Simulation summary

tetragonal CsNi$_{4}$Ga$_{2}$Se$_{2}$ (P4/mmm), non-spin-polarized by DFT-PBE → formation energy -0.45 eV per atom
La2Os2Cl (P-6m2) by DFT (r2SCAN) → formation energy -0.90 eV per atom
zinc-blende HgSe (F-43m), (110) surface by DFT (r2SCAN) → surface energy 0.19 J/m²
orthorhombic BaCa$_{2}$Sb$_{2}$ (Pnma) by hybrid DFT (HSE06) → calculated band gap 1.08 eV
ZrCu5 (F-43m) by r²SCAN+rVV10 → formation energy -0.14 eV per atom
orthorhombic Ce$_{3}$Co$_{2}$Ge$_{2}$ (Immm) by DFT (r2SCAN) → density 7.72 g/cm³, energy above competing phases 92 meV/atom, cohesive energy 4.68 eV/atom, states at Fermi level 0.89 per eV per atom
tetragonal ThSi$_{2}$PoO$_{8}$ (I$\bar{4}$m2) by hybrid DFT (HSE06) → calculated least direct gap 5.41 eV
Ga-doped Si (1×10¹³ cm⁻³) under +0.6% strain by VASP (PBEsol) (remark: the next with an even envelope) → splitting to the next level 30.0 meV
knock-on displacement of thallium in InP by DFT-PBEsol → energy of the Frenkel pair 4.74 eV, pair's relaxation volume -7.65 Å³
Ba3PN (P21/c), (10-1) surface by r²SCAN+rVV10 → surface energy 0.58 J/m²
hexagonal ZrIrSn (10$\bar{1}$0) surface (P$\bar{6}$2m) by DFT (r2SCAN) → surface energy 1.71 J/m²
MgCoGa2 (Pnma), (011) surface, no spin by DFT (r2SCAN) → work function 3.80 eV
monoclinic Ba$_{4}$Pd$_{11}$Cd$_{2}$ (C2/m) by DFT (r2SCAN) → volume 22.2 Å³ per atom
tetragonal LiErO$_{2}$ by DFT (r2SCAN) → volume 12.3 Å³ per atom; vs experiment: volume = 12.53 Å³/atom (diffraction)
trigonal Ir$_{4}$Cd$_{2}$B$_{3}$ (P$\bar{3}$m1) by r²SCAN+rVV10 → volume 13.7 Å³ per atom
matlockite (PbClF) by DD-r²SCANH with spin-orbit coupling → calculated band gap 5.03 eV; vs experiment: band gap = 5.2 eV (single crystal, reflection spectroscopy)
hexagonal GdNiAs (P$\bar{6}$m2) by DFT (r2SCAN) → largest atomic moment 7.12 μB, magnetisation 1.51 T, size of the spin polarisation at Fermi level 26 %, lead of parallel spins over the best other order 33 meV per magnetic atom
trigonal CdSb$_{2}$O$_{6}$ (P$\bar{3}$1m) by r²SCAN+rVV10 → density 6.57 g/cm³, cohesive energy 4.27 eV/atom
cubic RbBe$_{2}$F$_{5}$ (P4$_{1}$32) by DFT (r2SCAN) → volume 14.3 Å³ per atom; vs experiment: RbBe2F5 (P1): volume = 14.31 Å³/atom (diffraction)
tetragonal Nb$_{4}$ZnGe$_{3}$ (I4/mcm) by DFT (r2SCAN) → magnetic moment 0.00 μB per atom
trigonal CoCuGa$_{3}$ (P3m1) by DFT-PBE → formation energy -0.22 eV per atom
K4TeI2 (P-3m1) by hybrid DFT (HSE06) → calculated least direct gap 3.38 eV
cubic Tl$_{3}$TaTe$_{4}$ (I$\bar{4}$3m) by r²SCAN+rVV10 → volume 35.6 Å³ per atom
arsenic-doped silicon (5.7×10¹⁴ cm⁻³) at a strain of +0.08% by VASP (r²SCAN) (remark: the next with an even envelope) → splitting to the next level 8.52 meV
HgTe (P3221) by hybrid DFT (HSE06) → calculated least direct gap 1.27 eV; vs experiment: HgTe (F-43m): band gap = 0 eV (a semimetal, at an unstated temperature)
cubic Cs$_{2}$PdF$_{6}$ (Fm$\bar{3}$m) by DFT (r2SCAN) → magnetic moment 0.00 μB per atom
trigonal Cs$_{4}$Al$_{2}$O$_{5}$ (P$\bar{3}$m1) by DFT (r2SCAN) → volume 21.1 Å³ per atom
tetragonal Th$_{3}$Ga$_{2}$ (P4/mbm) by DFT-PBE → volume 27.1 Å³ per atom; vs experiment: volume = 27.03 Å³/atom (diffraction)
monoclinic SiB$_{2}$O$_{5}$ (C2) by DFT (r2SCAN) → formation energy -2.69 eV per atom
monoclinic ZrSeS (C2/m) by r²SCAN+rVV10 → density 3.75 g/cm³, cohesive energy 5.54 eV/atom
1e15 cm⁻³ doped Al$_{2}$In$_{2}$As$_{3}$Sb of thickness 1 µm by VASP (PBE) → breakdown voltage 20.9 V, log10 of the tunnelling current at breakdown 5.80 A/cm², electrons' drift velocity at breakdown 0.527 10⁷ cm/s, field at which holes ionise 10⁴ times per cm 0.245 MV/cm
A-type Eu$_{2}$O$_{3}$ (P$\bar{3}$m1) by DFT (r2SCAN) → elongation of the equilibrium shape 1, flatness of the equilibrium shape 1.17, mean surface energy of the equilibrium shape 0.91 J/m², formation energy of a 5 nm particle -2.998 eV per atom